Computed values

crystal & symmetry & system & theory & remark & cell volume per atom [Å³/atom] & experiment \\
\hline
CsHgAs3O6 & R3 & - & DFT-r2SCAN & doubtful & 20.1 & - \\
HfGe$_{2}$ & Fddd, #70 & - & PET-OMAD-S (machine-learned potential) & - & 17.3 & HfGe2 (Cmcm): volume 18.03 Å³/atom (diffraction) \\
KBe$_{2}$BO$_{3}$F$_{2}$ & R32, #155 & uniaxial strain ε = -1.6% along [11$\bar{2}$0] & DFT-PBEsol & - & 11.8 & unstrained KBe2BO3F2 (R32): volume 11.78 Å³/atom (diffraction) \\
HfTe$_{2}$ & P$\bar{3}$m1, #164 & P = 6 GPa & r²SCAN+rVV10 & - & 26.7 & - \\
GaAl$_{4}$P$_{5}$ & Imm2, #44 & uniaxial strain ε = +1% along [010] & PET-OMat-S+D3(BJ) (machine-learned potential) & - & 20.3 & - \\
ReSSe & P$\bar{3}$m1, #164 & - & rev-vdW-DF2 & - & 18.5 & - \\
Li$_{3}$As & P6$_{3}$/mmc, #194 & - & DFT-PBE & - & 16.3 & volume 16.27 Å³/atom (diffraction) \\
Hf$_{3}$ZrN$_{4}$ & C2/m, #12 & - & PET-MAD-S 1.6 (machine-learned potential) & - & 11.8 & - \\
Cr$_{2}$SbBr$_{2}$I & Pmm2, #25 & - & rev-vdW-DF2 & - & 26.5 & - \\
SiO2 & P6222 & +1% uniaxial strain along [1-100] & MACE-MPA-0 (machine-learned potential) & - & 14.0 & unstrained SiO2 (P6222): volume 13.23 Å³/atom (diffraction) \\
ilmenite-type ZnGeO3 & R-3 & -1% uniaxial strain along [1-100] & PET-OMat-S (machine-learned potential) & - & 10.3 & - \\
Ge$_{2}$Sc$_{2}$STe$_{4}$ & Cm, #8 & - & PET-OMat-S (machine-learned potential) & - & 27.8 & - \\
HoMn$_{6}$Zn$_{2}$Sn$_{4}$ & P6/mmm, #191 & - & DFT-PBE & - & 17.1 & - \\
Hg$_{8}$STe$_{7}$ & Pmmm, #47 & - & PET-OMat-S (machine-learned potential) & - & 28.4 & - \\
CsCrMo$_{2}$O$_{8}$ & P$\bar{3}$m1, #164 & - & PBE+U & - & 19.8 & - \\
Hf$_{3}$Mo$_{3}$C$_{2}$N$_{4}$ & P$\bar{3}$m1, #164 & P = 5 GPa & DFT-PBEsol & - & 11.0 & - \\
cubic AlN & F$\bar{4}$3m, #216 & - & DFT (LDA) & - & 10.2 & AlN (P63mc): volume 10.43 Å³/atom (diffraction) \\
BaNbS$_{3}$ & P6$_{3}$/mmc, #194 & - & DFT-PBEsol & - & 22.4 & - \\
In$_{3}$NSb$_{2}$ & Immm, #71 & - & r²SCAN+D4 & - & 23.2 & - \\
Pb$_{6}$S$_{5}$Se & C2/m, #12 & - & PET-OMat-S (machine-learned potential) & - & 27.6 & - \\
ZnSiN2 & P3m1 & -1.2% biaxial strain in the (0001) plane & DFT-PBE & - & 10.6 & - \\
KHgAs & P6$_{3}$mc, #186 & - & PET-OMat-S (machine-learned potential) & - & 34.6 & KHgAs (P63/mmc): volume 29.24 Å³/atom (diffraction) \\
GeSiO$_{4}$ & Cmmm, #65 & biaxially strained by +1% in the (100) plane & PET-OMAD-S (machine-learned potential) & - & 8.8 & - \\
CuAu-type MgIn & - & biaxially strained by -1% in the (110) plane & revTPSS & - & 22.1 & unstrained MgIn (P4/mmm): volume 23.03 Å³/atom (diffraction) \\